Computed values

Calculations on YRhGe (Cmcm) with r2SCAN meta-GGA yield an absorption of a small sphere in water (400 to 700 nm) of 16 μm²/μm³ and an absorption of a small sphere in water (700 to 1350 nm) of 4.5 μm²/μm³. With r2SCAN meta-GGA, we obtain for Ca2ZnO3 (Immm) an electron density of states mass of 0.39 m_e, an effective density of conduction states at 300 K of 6e+18 per cm³, a distance to the next conduction band of 2.46 eV, a hole mass of 1.7 m_e, a hole density of states mass of 7.9 m_e and an effective density of valence states at 300 K of 5.5e+20 per cm³. Calculations on Ruddlesden-Popper Fe$_{2}$Sr$_{3}$O$_{6}$ with r2SCAN+U shifted to the HSE06 gap yield an onset of direct absorption at 1 per μm of 3.91 eV, a computed onset above band gap of 0.63 eV, an onset of direct absorption at 10 per μm of 4.08 eV, a direct absorption at 589 nm of 0.00 per μm and an efficiency of an ideal solar cell 0.5 μm thick by direct absorption of 0.2 %. With r2SCAN meta-GGA, we obtain for Y2Mg3Ni2 (C2/m) a mean Bader basin volume (Y) of 17.9 Å³, a mean Bader basin volume (Mg) of 14.9 Å³ and a mean Bader basin volume (Ni) of 32.8 Å³. With r2SCAN meta-GGA, we obtain for W$_{3}$Ta$_{3}$B$_{4}$ (Amm2, orthorhombic) a formation energy of -0.62 eV/atom. Calculations on HfTaCAs (P-6m2) with r2SCAN meta-GGA yield a volume of 14.9 Å³/atom. With r2SCAN meta-GGA, we obtain for Pt$_{7}$Sr$_{3}$B$_{2}$ (R$\bar{3}$m, rhombohedral) an electrons per atom (filled shells, Pt 5d) of 9.1, a band centre from the Fermi level (filled shells, Pt 5d) of -3.56 eV, an electrons per atom (filled shells, B 2p) of 2.6 and a band centre from the Fermi level (filled shells, B 2p) of -5.25 eV. Calculations on BaBi$_{6}$O$_{20}$As$_{4}$ (P$\bar{1}$, triclinic) with r2SCAN meta-GGA yield an electron effective mass of 1.20 m_e. With r2SCAN meta-GGA, we obtain for SnHf (P2$_{1}$3, cubic) a reflectance (450 nm) of 42 %, a reflectance (550 nm) of 44 %, a reflectance (633 nm) of 47 % and a reflectance (650 nm) of 47 %. Calculations on CrTl$_{3}$Se$_{4}$ (I$\bar{4}$3m, cubic) with HSE06 hybrid DFT yield a computed band gap of 0.00 eV. With r2SCAN meta-GGA, we obtain for Al$_{2}$MoTi$_{2}$ (C2/m, monoclinic) a states at the Fermi level per eV per atom of its element (Ti 3d) of 1.08, a states at the Fermi level per eV per atom of its element (Mo 4d) of 0.46 and a states at the Fermi level per eV per atom of its element (Al 3p) of 0.18. With r2SCAN meta-GGA, we obtain for Al$_{4}$Ir$_{2}$La$_{3}$ (C2/m, monoclinic) an electrons per atom (filled shells, La 5d) of 2.2, a band centre from the Fermi level (filled shells, La 5d) of -2.19 eV, an electrons per atom (filled shells, La 4f) of 0.2, a band centre from the Fermi level (filled shells, La 4f) of -1.67 eV, an electrons per atom (filled shells, Ir 5d) of 8.1 and a band centre from the Fermi level (filled shells, Ir 5d) of -2.90 eV. Calculations on SrP2S6 (C2/c) with r2SCAN+rVV10 yield an electrons per atom (filled shells, P 3p) of 2.8, an electrons per atom (filled shells, S 3p) of 4.6 and a band centre from the valence band top (filled shells, S 3p) of -2.56 eV. With r2SCAN meta-GGA, we obtain for the 193Ir Mössbauer resonance in Zn$_{2}$Ir$_{2}$Co$_{2}$TaHf (P$\bar{4}$m2, tetragonal) an isomer shift against Ir metal (Ir) of 1.08 mm/s. With r2SCAN meta-GGA, we obtain for RhPt$_{2}$Sb (P4/mmm, tetragonal) an electrons per atom (filled shells, Sb 5p) of 3.0 and a band centre from the Fermi level (filled shells, Sb 5p) of -6.00 eV. With HSE06 hybrid DFT, we obtain for Mo$_{6}$HfCs$_{8}$O$_{24}$ (C2/m, monoclinic) a computed band gap of 5.58 eV. Calculations on Ni$_{2}$Ti$_{3}$Si$_{4}$ (C2/m, monoclinic) with r2SCAN meta-GGA yield a nearest neighbours (Ni–Si) of 2.17 Å and a nearest neighbours (Ti–Si) of 2.58 Å. Calculations on Bi$_{2}$O$_{3}$ (bismuth trioxide) (Pbcn, orthorhombic) with r2SCAN meta-GGA yield a volume of 17.6 Å³/atom. In experiments on Bi2O3 (P-421c), the volume is 16.88 Å³/atom (diffraction). Calculations on MoW$_{4}$V (C2/m, monoclinic) with r2SCAN meta-GGA yield an interband ε2 (3 eV) of 23 and an interband ε2 (5 eV) of 23. With r2SCAN meta-GGA, we obtain for MoGd$_{2}$Ba$_{3}$O$_{9}$ (C2/c, monoclinic) a quadrupole coupling size (Mo) of 1.02 MHz and a highest NQR line (Mo) of 0.281 MHz. With r2SCAN meta-GGA, we obtain for Sc3Ir4In (R-3m) a shear modulus of 93.6 GPa, a Young's modulus of 241 GPa, a Poisson ratio of 0.29, a density of 12.8 g/cm³, a hydrostatic bulk modulus of 187 GPa and a universal anisotropy index of 0.07. With r2SCAN meta-GGA, we obtain for MgPd2Zn3 (C2/m) an interband ε2 (0.5 eV) of 136, an interband ε2 (0.75 eV) of 76, an interband ε2 (1 eV) of 34, an interband ε2 (1.25 eV) of 19, an interband ε2 (1.5 eV) of 15 and an interband ε2 (2 eV) of 11. With r2SCAN meta-GGA, we obtain for RuCo$_{2}$La$_{8}$ (C2/m, monoclinic) a nearest neighbours (La–Co) of 2.52 Å and a nearest neighbours (La–Ru) of 2.70 Å. With r2SCAN meta-GGA, we obtain for TaK$_{2}$O$_{3}$F (I4mm, tetragonal) a cohesive energy with spin-orbit coupling of 5.58 eV/atom.